[DFT-PBE] Pd3Fe (Pm-3m, no. 221), on the lattice of Ni3Fe: density of states within about 0.2 eV of the Fermi level = 0.928 states/eV per atom, mean Fermi velocity = 3.138 10⁵ m/s, spin polarisation near the Fermi level = -52.24 %, largest spin moment on one atom = 2.813 μB; vs measured: unstrained Pd3Fe (Cu3Au (L1_2) type, ordered, Pm-3m): ordered moment = 3 μB (for Fe, extrapolated to 0 K, neutron diffraction and magnetization)
[rev-vdW-DF2] Cr2SbP2 (P6_3/mmc, no. 194): formation energy = 0.1 eV per atom
[DFT-PBE] SrCaTiSnO6 (I-4), -1% biaxial strain in the (100) plane: lattice constant c = 7.988 Å, density = 5.223 g/cm³, mean distance to the nearest neighbour = 2.082 Å, shortest distance from Sr to its first shell of neighbours = 2.580 Å, longest distance from Sr to its first shell of neighbours = 3.084 Å, strain normal to the (100) plane = 0.794 %
[DFT-PBEsol] B2NAs (P3m1, no. 156), on the lattice of B2NP: elastic constant C33 = 764.5 GPa, elastic constant C44 = 135.8 GPa
[DFT-r2SCAN] CsCu2I3 (Cmcm, no. 63), +2.25% biaxial strain in the (010) plane: volume = 37 Å³ per atom; vs measured: unstrained CsCu2I3 (Cmcm): volume = 34.94 Å³/atom (diffraction)
[DFT-PBE] CsCl-type MgLu: volume = 26 Å³ per atom; vs measured: volume = 25.89 Å³/atom (diffraction)
[DFT-PBE] Hf2Ti2CN3 (Cm), +0.8% biaxial strain in the (001) plane: density of states within about 0.2 eV of the Fermi level = 0.368 states/eV per atom, energy relative to the unstrained cell = 2.261 meV/atom, mean in-plane stress, positive in tension = 4.206 GPa
[DFT-r2SCAN] rutile germania (P4_2/mnm, no. 136): volume = 9 Å³ per atom; vs measured: volume = 9.26 Å³/atom (diffraction)
[LAK] Fe4C (Pm-3m, no. 221), on the lattice of V4C: magnetic moment = 2.4 μB per atom
[DFT-PBE] YMn2Sb2 (P-3m1, no. 164): calculated band gap = 0.0 eV
[DFT-PBEsol] W3MnCo4P4 (Pm, no. 6), -0.8% biaxial strain in the (010) plane: density of states within about 0.4 eV of the Fermi level = 0.724 states/eV per atom, spin polarisation near the Fermi level = 1.58 %, largest spin moment on one atom = 2.303 μB, energy relative to the unstrained cell = 1.663 meV/atom
[DFT-r2SCAN] RuNiGe2 (P4/mmm): density of states within about 0.2 eV of the Fermi level = 0.466 states/eV per atom, mean Fermi velocity = 4.549 10⁵ m/s
[PBE+D3(BJ)] Zr5AsPTe4 (R3m, no. 160), +2% biaxial strain in the (0001) plane, other dimensions held: mean distance to the nearest neighbour = 2.766 Å, shortest distance from Zr to its first shell of neighbours = 2.599 Å, longest distance from Zr to its first shell of neighbours = 2.984 Å
[DFT-PBE] NiFe (P4/nmm, no. 129): lattice constant a = 2.496 Å, lattice constant c = 7.273 Å, density = 8.396 g/cm³, mean distance to the nearest neighbour = 2.496 Å, shortest distance from Fe to its first shell of neighbours = 2.496 Å, longest distance from Fe to its first shell of neighbours = 2.605 Å; vs measured: NiFe (tetrataenite, P4/mmm): density = 8.275 g/cm³ (calculated from cell)
[CHGNet 0.3.0 (machine-learned potential)] CdZnHg2Te4 (P-42m, no. 111), +1% uniaxial strain along [001] (remark: without LO-TO splitting): highest zone-center phonon = 127 cm⁻¹
[DFT-PBEsol] ZrSSe, 2D form, +1% biaxial strain in its plane (remark: doubtful): electron affinity = 5.1 eV